1. Cu2O (cuprous oxide) (space group Fd-3m, #227): DD-r²SCANH calculated band gap 4.06 eV; vs measured: Cu2O (Pn-3m): band gap = 2.2 eV (direct)
2. Sr2IrRhZn4 (space group Amm2, #38), [001]–[100] shear strain: +1.12%: HSE calculated band gap 0.00 eV
3. HfNbSe3Te (space group P3m1, #156): HSE calculated band gap 0.00 eV
4. MgAl2GeO6 (space group P-3m1, #164): HSE06+D3 calculated band gap 1.70 eV
5. Ru2IrO6 (space group P-3m1, #164), (0001) in-plane biaxial strain of -0.8%: HSE calculated band gap 0.00 eV
6. PbHg3Te4 (space group Amm2, #38), ordered Amm2 structure: HSE calculated band gap 0.00 eV
7. Mg2SnO4 (space group C2/m): r²SCAN+SOC calculated band gap 3.22 eV
8. Ca2TiRh3 (space group R-3m, #166): GGA-PBEsol calculated band gap 0.00 eV
9. RbFeO6I (space group P312), at 10 GPa: GGA-PBEsol calculated band gap 0.19 eV
10. CeSi2 (cerium disilicide) (space group I41/amd, #141): HISS calculated band gap 0.00 eV; vs measured: band gap = 0 eV (a metal, no gap)
11. Pb5S2Se2Te (space group C2/m), -1.5% uniaxial strain along [010]: evGW0@r²SCAN calculated band gap 0.71 eV
12. MoP2 (space group Cmc21), -1.5% uniaxial strain along [100]: GGA-PBEsol calculated band gap 0.00 eV; vs measured: unstrained MoP2 (orthorhombic Cmc21): band gap = 0 eV (metallic, no gap)
13. W2B3 (space group Imm2, #44): r²SCAN calculated band gap 0.00 eV
14. SnHBr3 (space group P63): revM06 calculated band gap 6.18 eV
15. Ba2InO3F (space group P4/nmm, #129): LAK calculated band gap 3.07 eV; vs measured: band gap = 4.28 eV (powder, diffuse reflectance)
16. PdCu (space group R-3m, #166), P = 6 GPa: BLYP calculated band gap 0.00 eV; vs measured: PdCu (Pm-3m) at ambient pressure: band gap = 0 eV (metallic, no gap)
17. Mn3P (space group I-4, #82), -0.8% [001] uniaxial strain: HSE calculated band gap 0.00 eV; vs measured: unstrained Mn3P (I-4): band gap = 0 eV (a metal, no gap)
18. Al2GeSe (space group I-42d, #122), P = 4 GPa: evGW0@r²SCAN calculated band gap 1.86 eV
19. Ta3Pd2PtIn3 (space group P-62m): HISS calculated band gap 0.00 eV
20. LaCe2Fe3Ge9 (space group Fmm2), +1% biaxial strain in the (001) plane: HSE calculated band gap 0.00 eV
21. GaBP2 (space group P3m1, #156), (11-20) in-plane biaxial strain of +0.8%: evGW0@r²SCAN calculated band gap 0.99 eV
22. Lu3RhO (space group R-3c, #167): vdW-DF-C09 calculated band gap 0.00 eV
23. KAg2AsCl6 (space group R3), on the lattice of KAg2SbCl6: M06-HF calculated band gap 8.92 eV
24. LaSeBr (space group Pnma, #62), in the LaSeCl lattice: MN12-SX calculated band gap 1.92 eV